According to PBEsol, Cd4S2SeTe (P3m1) has a density of 5.367 g/cm³, a mean distance to the nearest neighbour of 2.576 Å, a lattice constant a of 4.279 Å, a lattice constant c of 14.06 Å and a mean distance from the Cd site to its 4 nearest neighbours of 2.630 Å. At the PBE level, hexagonal carborundum (P6₃/mmc, hexagonal) shows a density of states within about 0.2 eV of the Fermi level of 0.117 states/eV per atom. According to r²SCAN+SOC, trigonal GeSi₅C₆ (P3m1, trigonal) (same cell size and shape as SnSi₅C₆) has a hole mass (harmonic mean over directions) of 0.561 m_e. Experiment gives unstrained NbC (Fm-3m) a band gap of 0 eV (a metal, no gap). At the LDA level, NbC (P-6m2) (on the lattice of NbN) shows a calculated band gap of 0.0 eV. Experiment gives GaSe (P-6m2) a bulk modulus of 35.5 GPa (synchrotron X-ray diffraction in a diamond anvil cell). At the LDA level, beta-GaSe (P63/mmc) shows a bulk modulus of 32 GPa. At the LDA level, orthorhombic Ta₃SbO₁₀ (Amm2, orthorhombic) shows a calculated smallest direct gap of 3.020 eV. At the PBE level, monoclinic RuNiGe₂ (P2₁, monoclinic) ((010) plane strained biaxially by -3%) shows a longest distance from Ru to its first shell of neighbours of 3.058 Å and a strain normal to the (010) plane of 4.383 %. At the PBEsol level, trigonal InGaAlP₃ (P3m1, trigonal) ((0001) plane strained biaxially by +3%) shows a lattice constant a of 4.074 Å, a lattice constant c of 9.553 Å, a density of 3.682 g/cm³, a mean distance to the nearest neighbour of 2.401 Å, a shortest distance from P to its first shell of neighbours of 2.351 Å and a longest distance from P to its first shell of neighbours of 2.553 Å. According to MACE-MPA-0 (machine-learned potential), tetragonal TaTiC₂ (P4/mmm, tetragonal) has a volume of 11 Å³ per atom. According to PBE, Y2ScInN4 (R3m) (-3% biaxial strain in the (0001) plane) has a strain normal to the (0001) plane of 1.566 %. At the PET-OMAD-S (machine-learned potential) level, orthorhombic ordered Mo₀.₂₅W₀.₇₅S₂ (Pmm2, orthorhombic) (remark: doubtful: it includes the strain energy of another functional's geometry) shows an energy of formation of -0.9 eV per atom. According to r²SCAN, rhombohedral Na₄HgP₂ (R3̄m, rhombohedral) has a calculated band gap of 1.2 eV. According to r²SCAN, rhombohedral ordered Al₀.₂Sc₀.₈N (R3̄m, rhombohedral) ((0001) plane strained biaxially by +2%) has a strain normal to the (0001) plane of -0.767 %. At the PBEsol level, LiCd (Pm-3m) shows a density of states within about 0.2 eV of the Fermi level of 0.312 states/eV per atom and a mean Fermi velocity of 11.15 10⁵ m/s. At the PBEsol level, HfZr2Ta3N6 (Pmm2) (+1% biaxial strain in the (010) plane, other dimensions held) shows a calculated band gap of 0.0 eV. As measured, Be (P63/mmc) has a volume of 8.11 Å³/atom (diffraction). At the PBEsol level, hexagonal beryllium (P6₃/mmc, hexagonal) shows a volume of 8 Å³ per atom.